DFT results

[PBE] CoPtCu2Al8 (C222): density = 5.518 g/cm³, mean distance to the nearest neighbour = 2.509 Å, lattice constant a = 4.911 Å, lattice constant b = 8.579 Å, lattice constant c = 8.528 Å, mean distance from the Co site to its 10 nearest neighbours = 2.512 Å
[r²SCAN] Ag3VO4 (silver orthovanadate) (C2/c), ε_biax = +3% in the (001) plane: longest distance from O to its first shell of neighbours = 1.754 Å, strain normal to the (001) plane = -2.969 %
[PET-MAD-S 1.6 (machine-learned potential)] Bi2O2Se (bismuth oxyselenide) (I4/mmm) (remark: without LO-TO splitting): top optical phonon = 426 cm-1
[GFN1-xTB (tight binding)] SnSi4C5 (P3m1), ε_biax = -0.8% in the (0001) plane: lowest optical phonon at the zone centre (negative if imaginary) = 88.48 cm⁻¹
[r²SCAN] Ag3Zn3Sn2 (Pm), ε_biax = +1% in the (010) plane: lattice constant a = 5.737 Å, lattice constant b = 4.262 Å, lattice constant c = 6.230 Å, density = 8.255 g/cm³, mean distance to the nearest neighbour = 2.742 Å
[PBEsol] Au2PdIn (P4/mmm), -2% biaxial strain in the (001) plane: lattice constant a = 3.991 Å, lattice constant c = 4.255 Å, density = 15.07 g/cm³, mean distance to the nearest neighbour = 2.822 Å, shortest distance from In to its first shell of neighbours = 2.822 Å, longest distance from In to its first shell of neighbours = 2.917 Å
[LDA] half-Heusler ScNiBi (F-43m): bulk modulus = 119 GPa
[PBE+D3(BJ)] NaLiS2 (P3m1), ε_biax = -1.5% in the (0001) plane: hole mass (harmonic mean over directions) = 1.418 m_e
[PBE] MnFeCo3Ni3 (P-4m2), ε_biax = -1% in the (001) plane: lattice constant a = 3.525 Å, lattice constant c = 7.133 Å, density = 8.688 g/cm³, mean distance to the nearest neighbour = 2.491 Å, shortest distance from Ni to its first shell of neighbours = 2.490 Å, longest distance from Ni to its first shell of neighbours = 2.525 Å
[PBE+D3(BJ)] SnSbCl (P3m1), at a pressure of 6 GPa (remark: doubtful): density of states within about 0.2 eV of the Fermi level = 0.329 states/eV per atom
[LDA] Mg2AsBr (R-3m), ε_biax = -1% in the (10-10) plane: volume = 21.8 Å³/atom
[PET-OMAD-S (machine-learned potential)] α-Sn (Fd-3m), +1.6% uniaxial strain along [001] (remark: without LO-TO splitting): top optical phonon = 182 cm-1; vs measured: Sn (diamond cubic (alpha-Sn), Fd-3m): highest zone-centre phonon = 198 cm⁻¹ (film, 300 K, Raman spectroscopy)
[rev-vdW-DF2] Si4C3Ge (R3m): density of states within about 0.2 eV of the Fermi level = 0.246 states/eV per atom
[TPSS] Cr2PAs (Pmn21), +3% uniaxial deformation along [010]: net moment = 0.50 μB/atom
[PET-MAD-S 1.6+D3(BJ) (machine-learned potential)] 2H-silver gallate (P63/mmc) (remark: without LO-TO splitting): top optical phonon = 687 cm-1; vs measured: AgGaO2 (3-layer polytype, R-3m): highest zone-centre phonon = 674 cm⁻¹ (powder, Raman)
[WC] Hf2W2C3 (R-3m), +1.5% uniaxial deformation along [0001]: density of states within about 0.2 eV of the Fermi level = 0.474 states/eV per atom